{"compound": "Pb5 Se4 Te1", "space_group": "R-3m", "system": "at 8 GPa", "method": "r²SCAN", "change in volume [%]": -11.64}
{"compound": "silver aluminium selenide (AgAlSe2)", "space_group": "P3m1", "system": "+1.5% uniaxial strain along [1-100], other dimensions held", "method": "HSE", "lowest optical phonon at the zone centre (negative if imaginary) [cm⁻¹]": 33.99}
{"compound": "CsMgRhCl6", "space_group": "P312", "method": "BEEF-vdW", "elastic constant C33 [GPa]": 22.31, "elastic constant C44 [GPa]": 5.70, "Poisson's ratio (Hill average)": 0.310, "longitudinal speed of sound in a polycrystal [km/s]": 3.216, "transverse speed of sound in a polycrystal [km/s]": 1.688, "elastic Debye temperature [K]": 178.4}
{"compound": "YLuH4", "space_group": "P4/nmm", "system": "2 + 2 superlattice", "method": "r²SCAN", "resistivity at 300 K [μΩ cm]": 15.4}
{"compound": "cubic tantalum monocarbide", "system": "+1.6% biaxial strain in the (110) plane, other dimensions held", "method": "optB86b-vdW", "density of states within about 0.2 eV of the Fermi level [states/eV per atom]": 0.328, "mean Fermi velocity [10⁵ m/s]": 9.155, "Drude plasma energy (mean over directions) [eV]": 7.987, "resistivity times mean free path, ρλ (mean over directions) [10⁻¹⁶ Ω m²]": 7.206, "measured": "unstrained TaC (Fm-3m): plasma energy 7.9 eV (fit to optical phase data)"}
{"compound": "Li3 S3 Sb1 Te1", "space_group": "R3m", "method": "SevenNet-0 (machine-learned potential)", "volume [Å³ per atom]": 33.0}
{"compound": "In1 O1 Se2 Y1", "space_group": "P4/nmm", "method": "r²SCAN", "calculated smallest direct gap [eV]": 1.177}
{"compound": "Al1 Ga2 Ir3", "space_group": "P4/mmm", "system": "+1.5% biaxial strain in the (001) plane", "method": "GGA-PBEsol", "energy relative to the unstrained cell [meV/atom]": 6.929, "mean in-plane stress, positive in tension [GPa]": 4.992}
{"compound": "Se1 Zr2", "space_group": "P6_3/mmc", "method": "GFN1-xTB (tight binding)", "remark": "doubtful: it relaxed to a cell whose proportions differ from the given one's by over 8%", "volume [Å³ per atom]": 26.8, "measured": "Se1 Zr2 (Pnnm): volume 19.91 Å³/atom (diffraction)"}
{"compound": "H4 Rb4 S3 Te1", "space_group": "Cm", "method": "PBE0", "calculated smallest direct gap [eV]": 3.047}
{"compound": "lithium platinate (Li2PtO3)", "space_group": "C2/m", "method": "r²SCAN", "lattice constant a [Å]": 5.194, "lattice constant b [Å]": 8.987, "lattice constant c [Å]": 5.071, "density [g/cm³]": 7.673, "mean distance to the nearest neighbour [Å]": 2.055, "β of the conventional cell [°]": 110.0, "measured": "a = 5.184 Å (on the paper's own axes)"}
{"compound": "Al1 Co7", "space_group": "Fm-3m", "system": "+1.5% uniaxial strain along [001], other dimensions held", "method": "PET-OMat-S (machine-learned potential)", "lowest optical phonon at the zone centre (negative if imaginary) [cm⁻¹]": 86.70}